Calculated properties

Task: estimate the HSE12s result for monoclinic ordered Mg0.2Zn0.8Se0.6Te0.4 (Cm, #8).
Answer: theoretical VBM–CBM gap 2.32 eV

Task: estimate the AM05 result for Mg2Cd2Sn2Se5S (Cm) (remark: doubtful: it includes the strain energy of another functional's geometry).
Answer: formation energy -0.68 eV per atom

Q: What does PET-MAD-S 1.6+D3(BJ) (machine-learned potential) give for rhombohedral RbRhTe2 (R3m, #160)?
A: The lowest zone-centre optic mode frequency (negative when imaginary) is 72.96 cm⁻¹.

Q: What does DFT-r2SCAN give for cubic V3CrRu4 (Im-3m, #229) (remark: doubtful)?
A: The V/N is 13.4 Å3/atom.

Q: What does DFT-PBEsol give for In3BP4 (P-4m2)?
A: The VRH shear modulus G is 36.80 GPa, the VRH-averaged elastic modulus E is 95.70 GPa, the C11 is 129.8 GPa, the C12 is 39.28 GPa and the C13 is 62.55 GPa.

Q: What does DFT-PBEsol give for tetragonal HfTiN2O (I4mm, #107) (-1.6% isotropic strain within the (110) plane)?
A: The energy difference ΔE with respect to the unstrained lattice is 9.773 meV per atom and the mean in-plane stress (negative in compression) is -6.260 GPa.

Q: What does AM05 give for trigonal ordered Ga0.5Al0.5P0.75Sb0.25 (P3m1, #156) (remark: doubtful: it includes the strain energy of another functional's geometry)?
A: The formation energy is -0.33 eV per atom.

Task: estimate the DFT-r2SCAN result for AgGa2SbSe2 (I-4m2) (on the lattice of AgGa2AsSe2).
Answer: mean nearest-neighbor separation 2.467 Å and mean distance between the antimony site and the 4 closest atoms 2.540 Å

Q: What does HSE12s give for triclinic Mn3HgTe4 (P1, #1)?
A: The V/N is 33.7 Å3/atom.

In experiments on unstrained Ti (P63/mmc), the volume is 17.66 Å³/atom (diffraction).
Task: estimate the TM result for hcp titanium (+1.2% isotropic strain within the (10-10) plane).
Answer: V/N 17.4 Å3/atom

Task: estimate the DFT-PBEsol result for tetragonal KCdAs (P4/nmm, #129).
Answer: V/N 26.7 Å3/atom

Task: estimate the DFT-PBEsol result for tetragonal ordered Cu4Sn0.5Si0.5 (P4/m, #83) (remark: doubtful).
Answer: average DOS within approximately ±0.4 eV of the Fermi level 0.259 states/eV per atom